When In₅N₄P [R3m] (-2.25% [0001] uniaxial strain, lateral dimensions fixed) is calculated with optB88-vdW, the calculated bandgap is 0.00 eV. We ran r²SCAN on ordered Cu₃Sn₀.₅Ge₀.₅ [P6̄m2] and found that its heat of formation is 0.04 eV atom⁻¹. When half-Heusler ScPtSn is calculated with r2SCAN+SOC, the heat of formation is -1.11 eV atom⁻¹. When MgLa2GeO6 [R-3] (+1% uniaxial strain along [11-20]) is calculated with PET-OMAD-S (machine-learned potential), the volume per atom is 11.9 Å^3/atom. When TiV₃ [P4/mmm] is calculated with DFT-LDA, the volume per atom is 13.3 Å^3/atom. When Ta₄Au [I4/m] (under biaxial strain of +1% in the (110) plane) is calculated with GGA-PBEsol, the DOS near EF (about ±0.2 eV) is 0.865 states/eV per atom, the energy difference ΔE with respect to the unstrained lattice is 2.942 meV/atom and the average in-plane stress (tensile positive) is 2.627 GPa. We ran r²SCAN on SnGe3 [R-3m] (+1% uniaxial strain along [11-20]) and found that its lowest zone-center optical phonon frequency (negative if imaginary) is 40.29 cm-1. We ran GGA-PBEsol on ordered Hg₀.₄Zn₀.₆S₀.₈Se₀.₂ [R3m] and found that its bulk modulus is 65 GPa. When cubic barium disilicide ((001)-plane biaxial strain: +2.4%, cell clamped out of plane) is calculated with SOGGA, the lowest zone-center optical phonon frequency (negative if imaginary) is 52.44 cm-1. When 2H-tungsten diselenide (shear strain of +6.75% between the [11̄00] and [112̄0] directions) is calculated with SevenNet-l3i5+D3(BJ) (machine-learned potential) (remark: without LO-TO splitting), the highest-frequency Γ mode without LO–TO splitting is 310 cm-1. In the lab, unstrained WSe2 (P63/mmc) shows a highest zone-centre phonon of 310 cm⁻¹ (resonant Raman scattering). When CuAgCoBr4 [I-4] (-1.5% uniaxial strain along [110]) is calculated with GGA-PBEsol (remark: without LO-TO splitting), the highest-frequency Γ mode without LO–TO splitting is 240 cm-1. We ran DFT-LDA on Co₂HfSi₂ [I4/mmm] and found that its DOS near EF (about ±0.2 eV) is 0.501 states/eV per atom. When Ni₂CuZn [C2/m] is calculated with r²SCAN, the volume per atom is 11.2 Å^3/atom. When LuMoN₃ [Ama2] is calculated with BLYP (remark: doubtful: it includes the strain energy of another functional's geometry), the heat of formation is -1.11 eV atom⁻¹. When ordered In₀.₇₅Al₀.₂₅As₀.₅Sb₀.₅ [Cmm2] (ε_[010] = +0.5%, uniaxial) is calculated with mBJ, the calculated lowest direct band-gap energy E_dir is 0.544 eV. When wurtzite Si₀.₅Ge₀.₅ is calculated with r²SCAN (remark: doubtful: two programs disagree under PBEsol), the orientation-averaged phonon thermal conductivity at room temperature is 119.2 W/(m·K), the κ_lat ⊥ c at room temperature is 124.7 W/(m·K), the lattice thermal conductivity κL along c at room temperature is 108.2 W/(m·K) and the average κL at room temperature (isotopically pure) is 172.3 W/(m·K). When Na3AgO2 [Ibam] is calculated with r²SCAN, the lowest zone-center optical phonon frequency (negative if imaginary) is 99.79 cm-1, the mean high-frequency relative permittivity is 3.737 and the mean long-wavelength refractive index is 1.933. We ran HSE on ordered CdS₀.₂Se₀.₆Te₀.₂ [R3m] (ε_[112̄0] = +1.2%, uniaxial) and found that its volume per atom is 29.6 Å^3/atom. We ran PET-MAD-S 1.6 (machine-learned potential) on ordered Ca₀.₅Sr₀.₅Se₀.₅Te₀.₅ [R3m] and found that its lowest zone-center optical phonon frequency (negative if imaginary) is 99.32 cm-1. We ran GGA-PBEsol on Sr₂TiNbO₆ [I4/m] and found that its heat of formation is -3.15 eV atom⁻¹. When MgBeZn₂S₄ [R3m] is calculated with HSE, the volume per atom is 19.2 Å^3/atom. When YFe₂Ga₂C [P4/mmm] is calculated with SOGGA, the volume per atom is 13.1 Å^3/atom. We ran optPBE-vdW on ordered Mg₀.₂Cd₀.₄Zn₀.₄O [R3m] and found that its heat of formation is -1.64 eV atom⁻¹. When tristrontium aluminate (Sr₃Al₂O₆) [I4/mmm] is calculated with GGA-PBEsol, the lowest zone-center optical phonon frequency (negative if imaginary) is 98.66 cm-1. We ran HSE on ordered Ga₀.₅Al₀.₅N [R3m] (under biaxial strain of +3.6% in the (0001) plane) and found that its calculated bandgap is 3.40 eV. We ran rVV10 on W₂MoS₅Te [P3m1] and found that its cell length a is 3.277 angstrom, its c-axis length is 19.10 angstrom, its calculated density is 7.025 g/cm³ and its avg. NN distance rNN is 2.481 angstrom. We ran GGA-PBEsol on Li2AgAsS4 [I-42m] and found that its CBM effective mass is 0.48 mₑ. We ran rev-vdW-DF2 on SrCaLi₂HfSe₅ [Cm] and found that its CBM effective mass is 0.40 mₑ. When FeNiP [P6̄2m] is calculated with SevenNet-l3i5 (machine-learned potential) (remark: without LO-TO splitting), the highest-frequency Γ mode without LO–TO splitting is 411 cm-1. We ran r2SCAN+D3(BJ) on La₄Se₃SF₄ [Fmm2] and found that its mean high-frequency relative permittivity is 5.658 and its mean long-wavelength refractive index is 2.379. We ran PET-OMAD-S (machine-learned potential) on ScAg₅ [P6̄2m] and found that its bulk modulus is 109 GPa. We ran LAK on MoZr₂N [Immm] and found that its DOS near EF (about ±0.2 eV) is 0.667 states/eV per atom and its average band velocity magnitude at EF is 2.892 10⁵ m/s.